tetragonal ZnLa2 (space group No. 123) by HSE06 hybrid DFT → lowest ω_opt(Γ) (< 0 if imaginary) 51.41 cm^-1
GdHBr2 (space group P63/mmc), on the lattice of ErHBr2 by r²SCAN+D3(BJ) → largest single-site spin moment (m_max) 6.828 μ_B
InAl2NP2 (space group Imm2), -1.5% biaxial strain in the (001) plane by r2SCAN meta-GGA → maximum first-shell bond length around phosphorus 2.526 angstrom, strain along the (001) plane normal 1.654 %
tetragonal LiBa4AuC2O10 (space group No. 121) by DFT (PBEsol) → ε(0) 15.7
TaRu2Ti (space group Fm-3m) by SOGGA11 → V/N 15.4 Å³/atom
hexagonal AlB2N3 (space group No. 186), -0.5% isotropic strain within the (0001) plane by DFT (PBEsol) (remark: without LO-TO splitting) → highest Γ-point phonon frequency 1240 cm^-1
CdMg3Te4 (space group Pmm2) by SG4 → V/N 33.5 Å³/atom
trigonal Pd3Ge2 (space group No. 164) by GAM → V/N 17.0 Å³/atom
orthorhombic Pb2Nb2O7 (space group No. 36) by BLYP (remark: doubtful: it includes the strain energy of another functional's geometry) → heat of formation -2.28 eV per atom
monoclinic LaCN2Cl (space group No. 11) by DFT (PBEsol) → V/N 15.5 Å³/atom [lab value: volume 15.92 Å³/atom (diffraction)]
rhombohedral Cs3Ag3Sb2 (space group No. 166) by DFT (PBEsol) → average electron effective mass 0.39 m_e
tetragonal Ti4IrAg (space group No. 123), P = 4 GPa by r²SCAN+SOC → density of states within about 0.2 eV of the Fermi energy 0.481 states/eV per atom
fcc Au by rSCAN → density of states within about 0.2 eV of the Fermi energy 0.270 states/eV per atom, average Fermi velocity 14.27 10⁵ m/s
Ba2Bi3 (space group Immm), +1% biaxial strain in the (001) plane by MACE-MPA-0 (machine-learned potential) (remark: without LO-TO splitting) → highest Γ-point phonon frequency 93 cm^-1
tetragonal TaNi3Al2 (space group No. 123) by SevenNet-0 (machine-learned potential) (remark: without LO-TO splitting) → highest Γ-point phonon frequency 278 cm^-1
tetragonal Rb2Na2SeTe (space group No. 99) by PET-OMat-S (machine-learned potential) (remark: without LO-TO splitting) → highest Γ-point phonon frequency 180 cm^-1
hexagonal V3InC2 (space group No. 194) by HSE06 hybrid DFT → density of states within about 0.4 eV of the Fermi energy 0.425 states/eV per atom, Hill-averaged shear modulus GH 141.2 GPa, Young's modulus E in the Hill approximation 345.6 GPa, C11 418.9 GPa, C12 106.9 GPa, C13 117.3 GPa
monoclinic TiV2CN2 (space group No. 8) by r2SCAN meta-GGA → density of states within about 0.2 eV of the Fermi energy 0.646 states/eV per atom
orthorhombic W2IrCuAl2 (space group No. 22) by SCAN+rVV10 → heat of formation -0.21 eV per atom
tetragonal Zr3Pt4As4 (space group No. 121) by DFT (PBEsol) → V/N 20.4 Å³/atom
orthorhombic Ba2TiOS3 (space group No. 71) by PBEsol+U → directionally averaged hole effective mass (harmonic mean) 0.587 m_e, Hill-averaged shear modulus GH 35.18 GPa, Young's modulus E in the Hill approximation 91.08 GPa, isotropic Poisson ratio (VRH) 0.295, isotropic aggregate VP 5.074 km s⁻¹
Ag5ScF8 (space group C2/m) by DFT (PBEsol) → V/N 15.4 Å³/atom
orthorhombic CaGa2O4 (space group No. 63), at the lattice parameters of CaIn2O4 by HSE06 hybrid DFT → calculated electronic band gap 2.78 eV
tetragonal TaW2Ti2 (space group No. 139), at the lattice parameters of TaW2Mo2 by r2SCAN meta-GGA → bulk resistivity at room temperature 48.0 μΩ-cm
trigonal NaSnAs (space group No. 156) by WC → calculated electronic band gap 0.34 eV [lab value: NaSnAs (P63mc): band gap 0.65 eV (powder, diffuse reflectance)]
trigonal TiMnTe4 (space group No. 164), P = 2 GPa by rVV10 → V/N 25.9 Å³/atom
monoclinic TaNbAs4 (space group No. 8), ε = +3% along [001], all other strain components zero by MACE-MPA-0 (machine-learned potential) → lowest ω_opt(Γ) (< 0 if imaginary) 111.3 cm^-1
tetrarooseveltite (BiAsO4), -1% isotropic strain within the (110) plane by PET-OMat-S (machine-learned potential) → V/N 13.0 Å³/atom [lab value: unstrained BiAsO4 (I41/a): volume 12.58 Å³/atom (diffraction)]
trigonal SnGe4Pb (space group No. 156) by DFT-LDA → density of states within about 0.2 eV of the Fermi energy 0.132 states/eV per atom
Rb2ZnGeSe4 (space group I-42m), -1% biaxial strain in the (100) plane by r²SCAN+rVV10 → strain-induced change in total energy 1.242 meV atom⁻¹, average in-plane normal stress (+ tensile, − compressive) -0.731 GPa
monoclinic Ca2Al4SeS7 (space group No. 6) by HSE06 hybrid DFT → calculated electronic band gap 4.66 eV
MoPt2-type VPt2 (space group No. 71), -1.5% isotropic strain within the (010) plane by SG4 (remark: without LO-TO splitting) → highest Γ-point phonon frequency 240 cm^-1